How well do first-principles methods describe RbNiCl3 (P63/mmc)?

Lattice constant c
- calculated, DFT (PBE): 5.97 Å
- calculated, DFT (r2SCAN): 5.884 Å
- calculated, DFT (PBEsol): 5.811 Å
- experiment: 5.9 Å (298 K)
- experiment: 5.906 Å (diffraction)

Lattice constant a
- calculated, DFT (PBE): 7.106 Å
- calculated, DFT (r2SCAN): 6.97 Å
- calculated, DFT (PBEsol): 6.875 Å
- experiment: 6.955 Å (diffraction)
- experiment: 6.95 Å (298 K)

Volume
- calculated, PET-OMat-S+D3(BJ) (machine-learned potential): 24.07 Å³/atom
- calculated, MACE-MPA-0+D3(BJ) (machine-learned potential): 24.92 Å³/atom
- calculated, r2SCAN+rVV10: 23.95 Å³/atom
- calculated, r2SCAN+U+rVV10: 24.16 Å³/atom
- calculated, DFT (r2SCAN): 24.91 Å³/atom
- calculated, r2SCAN+U: 25.13 Å³/atom
- calculated, SevenNet-l3i5 (machine-learned potential): 25.82 Å³/atom
- calculated, DFT (PBE): 26.07 Å³/atom
- calculated, DFT (PBEsol): 23.79 Å³/atom
- calculated, PET-OMat-S (machine-learned potential): 25.71 Å³/atom
- experiment: 24.74 Å³/atom (diffraction)